Calculated properties

Lu4Sb3Se in Pmm2, no. 25 by PBEsol → density of states within about 0.2 eV of the Fermi level 0.325 states/eV per atom
CaHgGe in P63/mmc by LDA → density of states within about 0.2 eV of the Fermi level 0.177 states/eV per atom
CdLiKO2 in C2/m, no. 12 by r2SCAN50+SOC → calculated smallest direct gap 5.733 eV
SrCdTi2N4 in P4mm by RPA@r2SCAN → energy of formation -1.0 eV/atom
Zn3Cr in I4/mmm, no. 139, collinear AFM, moments changing sign from one (100) plane to the next by HSE06 → net moment 0.0 μB/atom
Mn2Ga2Si in P-3m1 by LDA → volume 13 Å³/atom
InAg6Ge in Fmmm, no. 69 by r2SCAN → calculated band gap 0.0 eV
InTi3N in Pm-3m, no. 221, +2.4% equibiaxial strain in (111) by mBEEF → energy relative to the unstrained cell 4.734 meV/atom, mean in-plane stress, positive in tension 3.088 GPa
Fe4Ge in I4/m, spins 120° spiral by r2SCAN → density of states within about 0.4 eV of the Fermi level 0.990 states/eV per atom, largest spin moment on one atom 2.463 μB
Sb2O3 in P63mc, no. 186 by PET-OMAD-S (machine-learned potential) → volume 14 Å³/atom; vs observed: Sb2O3 (Fd-3m): volume = 17.34 Å³/atom (diffraction)
ScMn2Ga4 in I4/mmm by r2SCAN+SOC → density of states within about 0.2 eV of the Fermi level 0.562 states/eV per atom, largest spin moment on one atom 3.309 μB, largest orbital moment on one atom, in size 0.007 μB
GaInS3 in R3m, no. 160 by HSE06+D3(BJ) → calculated smallest direct gap 1.542 eV; vs observed: GaInS3 (P61): band gap = 2.73 eV (imaging spectroscopic ellipsometry)
BiLu2O2 in I4/mmm, no. 139 by r2SCAN → volume 19 Å³/atom
C14H24Si2 in C2/m, no. 12, 2 GPa by rVV10 (remark: doubtful) → mean electron mass 1.76 m_e
Ni5FeV2 in Cmmm, no. 65 by r2SCAN (remark: doubtful) → density of states within about 0.2 eV of the Fermi level 0.693 states/eV per atom, spin polarisation near the Fermi level -46.74 %, largest spin moment on one atom 2.580 μB
ordered Sb2SSe1.5Te0.5 in Pm, no. 6 by rev-vdW-DF2 → median energy of the optical transitions 2.135 eV
Co4AgTi5 in P4/mmm by PBEsol → lowest optical phonon at the zone centre (negative if imaginary) 53.64 cm⁻¹
MnScBr5 in C2/c, no. 15 by PBEsol (remark: doubtful) → mean electron mass 1.97 m_e
AlRu5W4 in P4/mmm, no. 123 by vdW-DF-cx → density of states within about 0.2 eV of the Fermi level 0.860 states/eV per atom
Pb6SSeTe4 in Cm, no. 8 by WC → calculated band gap 0.6 eV
CoNiAg2 in P-6m2 by r2SCAN+rVV10 → energy of formation 0.4 eV/atom
Zn3LaO4 in Pm-3n, no. 223 by r2SCAN → energy of formation -1.8 eV/atom
AlNiPdTi in P-6m2, no. 187, constrained to the HfPdNiAl lattice by r2SCAN → mean distance to the nearest neighbour 2.559 Å, mean distance from the Ti site to its first shell of neighbours 2.842 Å
MnLi2GeSe4 in I-42m, no. 121, ↑↑↓ spin order by r2SCAN50 → largest spin moment on one atom 4.475 μB, energy relative to the parallel start -1.511 meV per Mn atom